Simulation summary

At the DFT-r2SCAN level, ThHg2 (space group P63/mmc, no. 194) shows a volume per atom of 25.9 Å^3/atom. In experiments on it, the volume is 24.96 Å³/atom (diffraction).